First-principles data

r²SCAN+rVV10 predicts that Ga2NAs in Cm, monoclinic has a density of states N(E) averaged over approximately E_F ± 0.4 eV of 0.048 states/eV per atom.

DFT (r2SCAN) predicts that substitutional Ga on the Si site (site 3 of 5) in SnSi5Ge6 in P3m1, trigonal (1 in 15) has a calculated energy of the lowest unoccupied state relative to the highest occupied state of 0.000 eV.

DFT-LDA predicts that a neutral monovacancy (site 2 of 2) in graphite (carbon) in P63/mmc, hexagonal (under +3% of biaxial strain in the (0001) plane, 48-atom cell) (remark: doubtful: the cell's symmetry or starting geometry may have kept it from a lower structure) has a total spin moment m_s of the cell of 2.002 Bohr magnetons and a largest single-site spin moment (m_max) of 0.186 Bohr magnetons.

PET-OMat-S+D3(BJ) (machine-learned potential) predicts that γ-gallium selenide in R3m, rhombohedral has a V/N of 24.5 A^3/atom. In experiments on GaSe (P63/mmc), the volume is 24.13 Å³/atom (diffraction).

DFT (PBEsol) predicts that rock salt manganese(II) oxide (001) in Fm-3m, cubic (8.7 Å film) (remark: not the ground state) has a magnetic moment per atom of 2.35 μB/atom.

DFT (PBEsol) gives the (11-20) surface of Al2AsSb in R3m (6.3 Å film) an ionization energy of 5.00 eV.

PBE+D3(BJ) predicts that a neutral Te-on-Se antisite defect (site 1 of 2) in a sheet of Ga6Se3Te2S (36-atom cell, from the pure elements) (remark: doubtful: it includes the strain energy of another functional's geometry) has a formation enthalpy of 0.56 eV.

PBE+D3(BJ) gives chalcopyrite copper gallium diselenide (110) in I-42d, tetragonal (5.9 Å film) an ionization energy of 5.22 eV.

HSE06@PBE gives ordered Sn0.5Ge0.5S0.5Te0.5 in Cm, monoclinic a calculated minimum direct band gap of 0.679 eV.

DFT (PBE) gives Ge5Si (010) in Imm2, orthorhombic (12.1 Å film, hydrogen-capped) a calculated minimum direct band gap of 1.003 eV.

optB86b-vdW gives a (001) film of Mo2Fe (about 13 Å thick ({110} on the underlying cubic axes)) a magnetic moment per atom of 0.71 μB/atom.

DFT (PBE) gives a neutral Be-on-Ge antisite defect in Li2Be2GeS in P4mm, tetragonal (24-atom cell) (remark: doubtful: the moment doesn't fit the electron count, so bands are partly filled on this k-mesh) a calculated energy of the lowest unoccupied state relative to the highest occupied state of 0.000 eV.

DFT (PBE) gives a neutral vacant Ga site (site 2 of 4) in Ga4N3P in P3m1, trigonal (32-atom cell) a largest displacement of a host atom of 0.463 angstrom.

DFT (PBE) predicts that ordered Sn0.5Ge0.5O2 (100) in I-4m2, tetragonal (7.8 Å film) has a surface formation energy of 0.72 J m-2.

DFT (r2SCAN) gives ordered Mg0.25Cd0.25Zn0.5O (010) in Amm2, orthorhombic (7.9 Å film) (remark: doubtful: the gap is so narrow that the bands may be crossed or inverted) a calculated minimum direct band gap of 0.042 eV.

DFT (PBEsol) gives substitutional Mn on the Ti site in Zr2TiN3 in P-3m1, trigonal (1 in 4) a degree of spin polarisation around E_F of 13.03 %.

SevenNet-0 (machine-learned potential) gives substitutional Sb on the Mg site (site 2 of 2) in ordered Mg0.4Zn0.6S in R3m, rhombohedral (1 in 8) a substitution energy E_sub of 3.46 eV.

DFT-LDA predicts that a neutral vacant Nb site in zircon-type BNbO4 (36-atom cell) has a total spin moment m_s of the cell of 5 Bohr magnetons and a largest single-site spin moment (m_max) of 0.585 Bohr magnetons.

PET-OMAD-S (machine-learned potential) predicts that rhombohedral antimony (0001) (14.7 Å film) has a surface formation energy of 0.28 J m-2.

DFT-LDA gives TaNbO5 in Pmc21, orthorhombic a density ρ of 5.036 g/cm^3, an average nearest-neighbour interatomic distance of 1.845 angstrom, a unit cell dimension a of 3.518 angstrom, a lattice parameter b of 5.600 angstrom, a lattice constant c of 11.85 angstrom and a Ta–neighbour distance averaged over the 5 closest atoms of 1.910 angstrom.

r²SCAN+rVV10 gives HfCoNiSi2 (100) in P4/nmm, tetragonal (7.4 Å film) (remark: doubtful: it includes the strain energy of another functional's geometry) a surface formation energy of 2.88 J m-2.

DFT (PBE) gives the (110) surface of CsCl-type CsI in Pm-3m (19.1 Å film) an ionization energy of 4.93 eV. When CsI (Pm-3m) is measured, the ionisation energy is 6.4 eV (photoemission threshold).

DFT (PBEsol) gives the (110) surface of zinc-blende GaSb in F-43m (4.3 Å film) an ionization energy of 4.82 eV. Experimentally, the (110) surface of GaSb (F-43m) has an ionisation energy of 4.79 eV (single crystal, (110) face, 1x1 surface).

DFT (PBE) predicts that Ga substituting for Si (next to 1 Ge and 3 Si) in GeSi3 in P3m1 (1 in 27) (remark: doubtful: it includes the strain energy of another functional's geometry) has a substitution energy E_sub of 0.35 eV.

DFT (PBEsol) gives L12 Fe3Ga (111) (8.3 Å film) a magnetic moment per atom of 1.70 μB/atom.

DFT (PBEsol) predicts that LaIrP in I41md, tetragonal has a formation energy per atom of -1.20 eV per atom.

PBE+rVV10L gives a 2D slab of ordered W0.75Mo0.25S0.25Te1.75 in Pm, monoclinic (1 layer) (remark: doubtful) a work function Φ of 4.43 eV.

PBE+D3(BJ) gives a neutral Se vacancy in NbWS2Se2 in P-6m2 (24-atom cell) a density of states N(E) averaged over approximately E_F ± 0.4 eV of 0.314 states/eV per atom.

DFT (PBEsol) gives the (11-20) surface of Al2O3 in R3m (6.0 Å film) an ionization energy of 6.72 eV.

PBE+D3 predicts that a 2D slab of CdSnS2 in R3m, rhombohedral (2 layers) (remark: doubtful) has an ionization energy of 4.75 eV.

DFT (PBE) gives substitutional Zn on the Cu site (6-fold site) in Ba2NaAgCu2O4 in P-1, triclinic (1 in 6) a unit cell dimension a of 5.550 angstrom, a lattice parameter b of 6.403 angstrom, a lattice constant c of 6.962 angstrom, an average distance from the dopant site to its 2 nearest neighbors of 1.820 angstrom and a change in cell volume per atom of 2.450 %.

PBE0@PBE predicts that ordered Cd0.5Zn0.5PS3 in C2, monoclinic has a calculated largest spacing between adjacent energy levels near the Fermi level of 3.780 eV and a calculated energy of the lowest unoccupied state relative to the highest occupied state of 3.780 eV.